ZrOsSi (Pnma): calculated and measured properties

### Band gap
| source | value | notes |
|---|---|---|
| DFT-PBE | 0.00 eV | calculated |
| DFT (r2SCAN) | 0.00 eV | calculated |
| measured | 0 eV | a metal, no gap |